Computed values

Within PBE+D3(BJ), In2Ga2SSe3 in R3m, no. 160 (under biaxial strain of -1.6% in the (0001) plane) is found to have a lattice parameter along the a axis of 3.790 Å, a c-axis length of 49.01 Å, a ρ of 5.215 g/cm3, an average nearest-neighbour interatomic distance of 2.527 Å, a shortest Se–X distance (X in the first shell) of 2.483 Å and a distance from Se to its farthest first-shell neighbor of 2.611 Å.

TaNb3N4 in P-6m2, no. 187 was studied in GGA-PBEsol, where its lattice parameter along the a axis equals 5.864 Å, its c-axis length equals 2.860 Å, its ρ equals 10.05 g/cm3, its average nearest-neighbour interatomic distance equals 2.208 Å, its shortest Nb–X distance (X in the first shell) equals 2.213 Å and its distance from Nb to its farthest first-shell neighbor equals 2.224 Å.

Mn2CrSO7 in P2_1, no. 4 was studied in PBE+U, where its lattice parameter along the a axis equals 5.367 Å, its unit-cell parameter b equals 8.688 Å, its c-axis length equals 6.936 Å and its conventional unit-cell parameter β equals 98.90 °.

Within DFT-LDA, an isolated sheet of ZrSnTe4 (uniaxial Δa/a_0 = +2.4%, with a the shortest lattice vector) is found to have a lattice parameter along the a axis of 3.974 Å, a unit-cell parameter b of 7.047 Å, an average nearest-neighbour interatomic distance of 2.879 Å, a thickness between the outermost atoms of 3.519 Å, a shortest Zr–X distance (X in the first shell) of 2.864 Å and a distance from Zr to its farthest first-shell neighbor of 2.874 Å.

Within rev-vdW-DF2, Ge2SbGaTe5 in P3m1, no. 156 (under biaxial strain of +0.75% in the (0001) plane) is found to have a lattice parameter along the a axis of 4.226 Å, a c-axis length of 16.62 Å, a ρ of 6.295 g/cm3, an average nearest-neighbour interatomic distance of 2.936 Å, a shortest Sb–X distance (X in the first shell) of 3.008 Å and a distance from Sb to its farthest first-shell neighbor of 3.194 Å.

Within GGA-PBE, TaSiC2 in P3m1 is found to have a lattice parameter along the a axis of 3.224 Å, a c-axis length of 16.48 Å, a ρ of 7.824 g/cm3 and an average nearest-neighbour interatomic distance of 1.974 Å.

Within GGA-PBE, an isolated sheet of CdF2 is found to have a lattice parameter along the a axis of 3.542 Å, an average nearest-neighbour interatomic distance of 2.277 Å, a thickness between the outermost atoms of 2.002 Å, a shortest F–X distance (X in the first shell) of 2.277 Å and a distance from F to its farthest first-shell neighbor of 2.277 Å.

Within GGA-PBE, Cr3PtB2C in Cmcm, no. 63 is found to have a lattice parameter along the a axis of 3.167 Å, a unit-cell parameter b of 7.889 Å and a c-axis length of 10.79 Å.

Experimentally, GeO2 (P42/mnm) at ambient pressure has a = 4.396 Å (298 K, X-ray powder diffraction). Experimentally, GeO2 (tetragonal, P42/mnm) at ambient pressure has a density of 6.239 g/cm³ (298 K). rutile GeO2 in P4_2/mnm, no. 136 (at p = 4 GPa) was studied in DFT-LDA, where its lattice parameter along the a axis equals 4.356 Å, its c-axis length equals 2.864 Å, its ρ equals 6.395 g/cm3, its average nearest-neighbour interatomic distance equals 1.868 Å, its shortest O–X distance (X in the first shell) equals 1.868 Å and its distance from O to its farthest first-shell neighbor equals 1.880 Å.

Experiment gives unstrained Cd3SiO5 (P4/nmm) a = 6.835, c = 4.954 Å. Cd3SiO5 in P4/nmm, no. 129 (under biaxial strain of +0.5% in the (001) plane) was studied in GGA-PBEsol, where its lattice parameter along the a axis equals 6.851 Å, its c-axis length equals 4.988 Å, its ρ equals 6.318 g/cm3, its average nearest-neighbour interatomic distance equals 1.902 Å, its shortest Cd–X distance (X in the first shell) equals 2.142 Å and its distance from Cd to its farthest first-shell neighbor equals 2.477 Å.

When SnSe2 (P-3m1) at ambient pressure is measured, a = 3.81, c = 6.14 Å (single crystal). When SnSe2 (trigonal, P-3m1) at ambient pressure is measured, the density is 6.01 g/cm³. 1T-SnSe2 in P-3m1 (at 4 GPa) was studied in PBE+D3(BJ), where its lattice parameter along the a axis equals 3.792 Å, its ρ equals 6.571 g/cm3, its average nearest-neighbour interatomic distance equals 2.706 Å, its shortest Se–X distance (X in the first shell) equals 2.706 Å, its distance from Se to its farthest first-shell neighbor equals 2.706 Å and its dilatation ΔV/V equals -8.931 %.

In experiments on AgCd (Pm-3m), a = 3.33 Å (β', B2, phase below 210 °C). Within GGA-PBEsol, CsCl-type AgCd is found to have a lattice parameter along the a axis of 3.311 Å, a ρ of 10.08 g/cm3 and an average nearest-neighbour interatomic distance of 2.868 Å.